Calculated properties

Formula; Space group; Theory; Remark; Result; lab value
spinel manganese chromite; -; r2SCAN+U+rVV10; -; "largest atomic moment 4.00 μB; magnetisation 0.16 T; lead of parallel spins over the best other order -27 meV per magnetic atom"; saturation moment per atom = 0.1714 μB (net low-temperature moment based on neutron diffraction)
LiGdO2; #62; DFT (r2SCAN); -; "largest atomic moment 6.83 μB; magnetisation 0.00 T; lead of parallel spins over the best other order -3 meV per magnetic atom"; -
Sc5P3; P63/mcm; DFT (r2SCAN); the magnetic order is undecided; "largest atomic moment 0.22 μB; magnetisation 0.00 T; size of the spin polarisation at Fermi level 0.00 %; lead of parallel spins over the best other order -3 meV per magnetic atom"; -
NiPt3O6; #65; r2SCAN+U; -; "largest atomic moment 1.73 μB; magnetisation 0.00 T; lead of parallel spins over the best other order -4 meV per magnetic atom"; -
spinel magnesium chromite; -; DFT (r2SCAN); -; "largest atomic moment 2.41 μB; magnetisation 0.00 T; lead of parallel spins over the best other order -40 meV per magnetic atom"; ordered moment = 2.63 μB (for Cr, 4.2 K)
Sm-124 (Ba2SmCu4O8); -; DFT (r2SCAN); 4f moments left out; "largest atomic moment 0.48 μB; magnetisation 0.00 T; size of the spin polarisation at Fermi level 0.00 %; lead of parallel spins over the best other order -46 meV per magnetic atom"; -
Fe7Co2; P-3m1; DFT (r2SCAN); -; "largest atomic moment 2.88 μB; magnetisation 2.50 T; size of the spin polarisation at Fermi level 22 %; lead of parallel spins over the best other order 149 meV per magnetic atom"; -
Cu3O2; #166; DFT (r2SCAN); -; "largest atomic moment 0.25 μB; magnetisation 0.18 T; size of the spin polarisation at Fermi level 16 %; lead of parallel spins over the best other order 13 meV per magnetic atom"; -
Y4PtAl3; #25; DFT (r2SCAN); the magnetic order is undecided; "largest atomic moment 0.07 μB; magnetisation 0.02 T; size of the spin polarisation at Fermi level 3 %"; -
CaUPt2Ge2; #31; DFT (r2SCAN); -; "largest atomic moment 2.23 μB; magnetisation 0.00 T; size of the spin polarisation at Fermi level 0.00 %; lead of parallel spins over the best other order -27 meV per magnetic atom"; -
Cu3Mg(OH)6Cl2; #166; r2SCAN+U; the magnetic order is undecided; "largest atomic moment 0.73 μB; magnetisation 0.00 T; lead of parallel spins over the best other order -16 meV per magnetic atom"; -
MnCo6As4; P-6m2; DFT (r2SCAN); the magnetic order is undecided; "largest atomic moment 4.18 μB; magnetisation 0.63 T; size of the spin polarisation at Fermi level 0.00 %; lead of parallel spins over the best other order 2 meV per magnetic atom"; -